Calculated properties

Q: What does r²SCAN give for the (100) surface of Ga4AlAs5 (space group I-4) (18.0 Å film)?
A: The CBM depth below vacuum is 3.7 eV.

Q: What does PBEsol+D3 give for a sheet of Tl2O2ClBr (space group Pmm2) (1 layer) (remark: doubtful)?
A: The ionisation energy is 7.2 eV.

Q: What does MACE-MPA-0 (machine-learned potential) give for SrPtZn (space group P-6m2, No. 187)?
A: The lowest optical-branch frequency at the BZ center (negative for an imaginary mode) is 78.63 cm^-1.

Q: What does LDA give for MgCd3ZnTe5 (space group R3m)?
A: The direction-averaged hole mass mh (harmonic mean) is 0.176 m_0.

Task: estimate the HISS result for the (100) surface of Ga2AsSb (space group Pmn2_1, No. 31) (film 4.2 angstroms in thickness).
Answer: calculated band gap 2.0 eV
In the lab, bulk GaAs0.5Sb0.5 (alloy, F-43m) shows a band gap of 0.81 eV.

Q: What does GGA-PBEsol give for a vanadium substitutional on Te (3-fold site) in Ga2Te5 (space group I4/m, No. 87) (1/20 substitution) (remark: doubtful: the moment doesn't fit the electron count, so bands are partly filled on this k-mesh)?
A: The total spin moment ms of the cell is 1.169 μ_B and the maximum spin magnetic moment on a single atom is 1.603 μ_B.

Task: estimate the GGA-PBEsol result for a neutral Rh-on-vanadium antisite (Rh_V) in VRh7 (space group Fm-3m, No. 225) (in the rhodium-rich limit, using a cell of 32 atoms).
Answer: formation energy 0.0 eV

Task: estimate the HSE06 result for Cs2KRbHg2Te2 (space group P4_222, No. 93).
Answer: atomic volume 43 Å³ per atom

Q: What does PET-OMat-S (machine-learned potential) give for TiNb5Co8Ag2 (space group P2/m, No. 10)?
A: The polycrystalline shear wave velocity is 2.424 km s⁻¹ and the Debye temperature from elastic wave velocities is 336.4 K.

Task: estimate the BLYP result for the (101) surface of ZnAl2Se4 (space group I-42m, No. 121) (film 9.7 angstroms in thickness).
Answer: calculated lowest direct bandgap 2.188 eV
Measurements on bulk ZnAl2Se4 (I-4) find a band gap of 3.52 eV (13 K, optical energy gap).

Q: What does SevenNet-l3i5 (machine-learned potential) give for HfTiCr6C4N4 (space group P-1, No. 2)?
A: The compression modulus is 226 GPa.

Task: estimate the LDA result for a Si substitutional on B (Si_B) in Ca2BN2F (space group Pnma, No. 62) (1/8 substitution).
Answer: total spin moment ms of the cell 1 μ_B and maximum spin magnetic moment on a single atom 0.425 μ_B